Simulation summary

## monoclinic In$_{3}$PAs$_{2}$ (Pm), Pm order with 50% unlike pairs
DFT (PBEsol) results
formation energy per atom: -0.19 eV atom⁻¹

## Lu2ZnPtO6 (C2/m)
DFT (r2SCAN) results
formation energy per atom: -2.40 eV atom⁻¹

## orthorhombic NbCo$_{6}$Ag$_{5}$ (Cmmm)
hybrid DFT (HSE06) results
remark: doubtful
formation energy per atom: 0.14 eV atom⁻¹

## rhombohedral CdCr$_{2}$SnO$_{6}$ (R3)
DFT (r2SCAN) results
formation energy per atom: -1.98 eV atom⁻¹

## IrRu7 (Fm-3m)
DFT (r2SCAN) results
formation energy per atom: 0.07 eV atom⁻¹

## rhombohedral W$_{2}$PtAl$_{3}$ (R-3m)
WC results
remark: doubtful: it includes the strain energy of another functional's geometry
formation energy per atom: -0.29 eV atom⁻¹

## cubic TbPtAs (F-43m)
DFT (r2SCAN) results
formation energy per atom: -1.29 eV atom⁻¹

## orthorhombic GaB$_{3}$N$_{4}$ (Imm2)
PET-MAD-S 1.6+D3(BJ) (machine-learned potential) results
formation energy per atom: -0.74 eV atom⁻¹

## orthorhombic Sr$_{2}$Rh$_{2}$Pt (Immm)
DFT (r2SCAN) results
formation energy per atom: -0.48 eV atom⁻¹

## Ta2IrNi8 (C2/m)
DFT (r2SCAN) results
formation energy per atom: -0.23 eV atom⁻¹

## Sn4PbSiN2 (P2/m)
TM results
formation energy per atom: 0.30 eV atom⁻¹

## cubic Fe$_{3}$In (Fm-3m)
DFT (PBEsol) results
formation energy per atom: 0.19 eV atom⁻¹

## monoclinic Cu$_{2}$GeSe$_{3}$ (Cc)
PET-OMAD-S (machine-learned potential) results
formation energy per atom: -0.23 eV atom⁻¹
measured: formation enthalpy = -170 kJ/mol, or -0.3 eV per atom (at 298 K, by electromotive force measurements)

## tetragonal Sc$_{6}$AlN$_{7}$ (I4/mmm)
N12 results
remark: doubtful: it includes the strain energy of another functional's geometry
formation energy per atom: -1.60 eV atom⁻¹

## orthorhombic PbCd$_{2}$STe$_{2}$ (Imm2)
DFT (r2SCAN) results
formation energy per atom: -0.50 eV atom⁻¹

## FePdB2 (Imma), spins ferromagnetic
DFT (PBEsol) results
formation energy per atom: -0.19 eV atom⁻¹